Computed values

[evGW@r2SCAN] barium zirconate (I4/mcm), +4.5% [100]/[001] shear strain: calculated bandgap = 5.34 eV [measured: unstrained BaZrO3 (Pm-3m): band gap = 5.1 eV (powder, UV-vis diffuse reflectance)]
[B3LYP] cubic antiperovskite Ca3GeO (Pm-3m), at 1 gigapascals: calculated bandgap = 0.99 eV [measured: Ca3GeO (Imma): optical gap = 0.8 eV (from a Tauc plot for a direct gap, at room temperature, by diffuse reflectance, on a pressed powder)]
[DFT (r2SCAN)] HfZrIr2Co2Tl2 (P-4m2): lowest ω_opt(Γ) (< 0 if imaginary) = 54.43 cm^-1
[DFT (r2SCAN)] Lu2Mo2C3 (C2/m), (001) plane strained biaxially by +1.5%, remaining dimensions unchanged: mean NN distance = 2.154 angstrom, shortest Lu nearest-neighbour distance = 2.360 angstrom, distance from Lu to its farthest first-shell neighbor = 2.569 angstrom
[hybrid DFT (HSE06)] HfTiGe2O8 (I-4), -1.6% biaxial strain in the (001) plane: calculated bandgap = 4.44 eV
[DFT (r2SCAN)] TiV2Mo (Fm-3m): K0 = 186 GPa
[PET-OMat-S (machine-learned potential)] KCN (R3m): V/N = 20.4 Å3/atom
[DFT (r2SCAN)] Mg2Nb2O7 (C2/m): E_onset (α = 10 μm⁻¹) = 4.495 eV, reflectance at 589 nm = 11.47 %, refractive index n (λ = 589 nm) = 2.025, k (589 nm) = 0.000, refractive index n (λ = 193 nm) = 2.128, k (193 nm) = 0.653
[DFT (r2SCAN)] Li3AgLu4Te8 (P-3m1): E_onset (α = 10 μm⁻¹) = 2.220 eV, reflectance at 589 nm = 33.81 %, refractive index n (λ = 589 nm) = 3.753, k (589 nm) = 0.298, refractive index n (λ = 193 nm) = 1.757, k (193 nm) = 2.112
[DFT (PBEsol)] U3Os2NiAl3 (P-62m) (remark: without LO-TO splitting): highest optical phonon frequency at Γ = 362 cm^-1
[SevenNet-0 (machine-learned potential)] Au4AlGa (Pmc21): V/N = 17.5 Å3/atom
[DFT (PBEsol)] YCu2AlGa (I4mm), at 5 gigapascals: N(E) within ~0.2 eV of EF = 0.507 states/eV per atom